Y2Co2Al in Immm
functional: DFT-r2SCAN
remark: the magnetic order is undecided
net spin moment: 0.46 μ_B/atom

TaAlB in Cmcm, #63
functional: DFT-r2SCAN
compression modulus: 207 GPa

CuNbS2 in P63mc, #186
functional: DFT-r2SCAN
elastic shear modulus: 63 GPa
modulus of elasticity: 163 GPa

ThNF in R-3m, #166
functional: DFT-HSE06
calculated smallest direct gap: 3.29 eV
measured: band gap = 3.0 eV (approximate experimental value)

ZrMoC2 in R-3m, #166
functional: DFT-r2SCAN
formation enthalpy: -0.42 eV/atom

Ho3ScO6 in Ia-3, #206
functional: DFT-HSE06
formation enthalpy: -3.73 eV/atom

Y4N3 in R-3m, #166
functional: DFT-r2SCAN
formation enthalpy: -1.66 eV/atom

Au4ZnIn2Sn3(0001) surface in P3m1, #156, slab: large
functional: DFT-r2SCAN
ΔE_O* (r2SCAN): 0.731 eV
DFT-r2SCAN OOH adsorption energy: 3.43 eV
r²SCAN adsorption energy difference ΔE_O − ΔE_OOH: -2.70 eV

kalicinite (KHCO3), scheme: MBD-FI, parts: layers
functional: HSE06 without dispersion (on r2SCAN+rVV10's structures)
HSE06 interlayer binding energy without van der Waals correction: 34.4 meV/Å²

Zr6FeTe2 in P-62m
functional: DFT-r2SCAN
net spin moment: 0.15 μ_B/atom

AuSi7O16 in C2, #5
functional: DFT-r2SCAN
formation enthalpy: -2.56 eV/atom

CuMg2GaTe4 in I-42m, #121
functional: DFT-HSE06
calculated band gap: 1.90 eV

CaCd4O5 in P-6m2, #187
functional: DFT-HSE06
calculated band gap: 1.29 eV

SrPbO2 in C2/c
functional: DFT-r2SCAN
r2SCAN electronic dielectric constant: 5.37

TaMo3Ga2C2 in P3m1, #156
functional: DFT-r2SCAN
V/N: 13.5 Å3/atom

CaAcIn(10-12) surface in P63/mmc, #194
functional: DFT-PBEsol
surface energy γ: 0.87 J m-2

La2O2Te in I4/mmm
functional: DFT-r2SCAN
V/N: 22.5 Å3/atom
measured: volume = 22.26 Å³/atom (diffraction)

Sr4HfO6 in R-3c, #167
functional: r2SCAN0
calculated smallest direct gap: 6.51 eV
mass density: 6.09 g/cm^3
decomposition energy ΔE_d (compound minus competing phases): 70 meV/atom

Zn2TeO5 in C2/c, #15
functional: DFT-r2SCAN
elastic shear modulus: 46 GPa
modulus of elasticity: 125 GPa

HoNbO4 in C2/c, #15
functional: r2SCAN+rVV10
V/N: 12.0 Å3/atom

Cr2TeO6 in P42/mnm, #136
functional: DFT-r2SCAN
formation enthalpy: -1.89 eV/atom

VZn6 in R-3
functional: r2SCAN+rVV10
net spin moment: 0.00 μ_B/atom

La6WO12 in R-3
functional: DFT-r2SCAN
net spin moment: 0.00 μ_B/atom

Ba2SiSe2S2(10-1) surface in P21/m, #11
functional: r2SCAN+rVV10
surface energy γ: 0.37 J m-2